Task: estimate the HSE06 hybrid DFT result for nickel zinc germanide (Ni3Zn3Ge) (space group R-3m).
Answer: second-order elastic constant C44 41.00 GPa, polycrystalline Poisson's ratio ν (Hill average) 0.357, polycrystalline longitudinal sound velocity 4.901 km s⁻¹, v_t (polycrystal) 2.312 km s⁻¹ and elastic Debye temperature θ_D 328.0 K

Task: estimate the HSE06 hybrid DFT result for SrAg2PbCl6 (space group R-3) (-0.75% uniaxial strain along [1-100]).
Answer: wavenumber of the lowest-lying optical phonon at the Brillouin zone centre (negative if imaginary) 15.92 1/cm

Q: What does PET-OMat-S (machine-learned potential) give for IrSn (space group Cmcm)?
A: The atomic volume is 20 Å³/atom.
In experiments on IrSn (P63/mmc), the volume is 19.05 Å³/atom (diffraction).

Q: What does DFT-LDA give for niobium arsenide (NbAs) (space group P4/nmm) (in the HfAs lattice)?
A: The mean density of states in a window of roughly ±0.2 eV centred on E_F is 0.793 states/eV per atom and the Fermi velocity averaged over the Fermi surface is 4.242 10⁵ m/s.

Task: estimate the r2SCAN meta-GGA result for rubidium scandium fluoride (RbSc2F7) (space group Cmmm).
Answer: wavenumber of the lowest-lying optical phonon at the Brillouin zone centre (negative if imaginary) 69.76 1/cm, one-third of the trace of the high-frequency dielectric tensor 2.343 and direction-averaged n(0) 1.531

Task: estimate the r2SCAN meta-GGA result for half-Heusler TiPtGe (space group F-43m).
Answer: ε(0) 22

Task: estimate the r2SCAN meta-GGA result for intermetallic MgAg2Cu (space group I4/mmm) (+2.4% equibiaxial strain in (110)).
Answer: strain perpendicular to the (110) plane -1.878 %

Q: What does r2SCAN meta-GGA give for KSbTe2 (space group R-3m) (remark: doubtful)?
A: The hole eff. mass (directional harmonic avg.) is 1.008 m₀.

Q: What does ωB97X give for copper gallium telluride (CuGa5Te8) (space group P-42m)?
A: The calculated electronic band gap is 5.2 eV.

Q: What does HSE06+D3 give for LuHAt2 (space group P6_3/mmc) (at p = 1 GPa)?
A: The ΔV/V_0 is -4.819 %.

Q: What does AFQMC give for KAgF2 (space group R-3m)?
A: The atomization energy per atom is 3.332 eV atom⁻¹.

Q: What does DFT-LDA give for intermetallic MgYPt2 (space group Fm-3m)?
A: The bulk modulus B_0 is 131 GPa.

Task: estimate the MACE-MPA-0 (machine-learned potential) result for Sc2B3N5 (space group Imm2).
Answer: Hill-averaged shear modulus G_H 150.0 GPa, Hill-averaged Young's modulus 370.6 GPa, polycrystalline Poisson's ratio ν (Hill average) 0.235, polycrystalline longitudinal sound velocity 10.63 km s⁻¹, v_t (polycrystal) 6.255 km s⁻¹ and elastic Debye temperature θ_D 1018 K

Q: What does TPSS give for sodium lithium telluride (NaLiTe) (space group P4_2/mmc)?
A: The CBM effective mass is 0.24 m₀.

Q: What does optB86b-vdW give for WVTe4 (space group P-6m2)?
A: The ΔE_f is -0.2 eV atom⁻¹.

Q: What does MS2 give for intermetallic Ba2Zn2Al (space group Immm)?
A: The mean density of states in a window of roughly ±0.2 eV centred on E_F is 0.669 states/eV per atom.

Q: What does MACE-MPA-0 (machine-learned potential) give for lithium zinc gallium sulfide (LiZn2GaS4) (space group I-42m) (remark: without LO-TO splitting)?
A: The top zone-centre optical mode is 382 1/cm.

Task: estimate the r2SCAN+rVV10 result for intermetallic YPtAg (space group Cmcm).
Answer: mean density of states in a window of roughly ±0.2 eV centred on E_F 0.420 states/eV per atom

Task: estimate the DFT-LDA result for lutetium oxide (Lu4O) (space group Pm-3m).
Answer: ΔE_f -1.2 eV atom⁻¹

Q: What does DFT (PBEsol) give for intermetallic Ca3Cd2 (space group P-3m1)?
A: The Hill-averaged shear modulus G_H is 14.47 GPa, the Hill-averaged Young's modulus is 37.04 GPa, the second-order elastic constant C11 is 45.34 GPa, the second-order elastic constant C12 is 21.28 GPa, the second-order elastic constant C13 is 16.19 GPa and the second-order elastic constant C33 is 55.01 GPa.

Q: What does r2SCAN meta-GGA give for intermetallic Au2In3Sn (space group R3m)?
A: The electron-phonon resistivity at 300 K is 12 micro-ohm cm.

Q: What does rMS-RPBEl give for L12 ZrIr3 (space group Pm-3m)?
A: The atomic volume is 15 Å³/atom.
In experiments on it, the volume is 15.33 Å³/atom (diffraction).

Q: What does r2SCAN meta-GGA give for intermetallic VRh (space group P2/m)?
A: The ΔE_f is -0.4 eV atom⁻¹.

Task: estimate the PET-OMat-S (machine-learned potential) result for lead germanide (PbGe7) (space group R3).
Answer: ΔE_f 0.2 eV atom⁻¹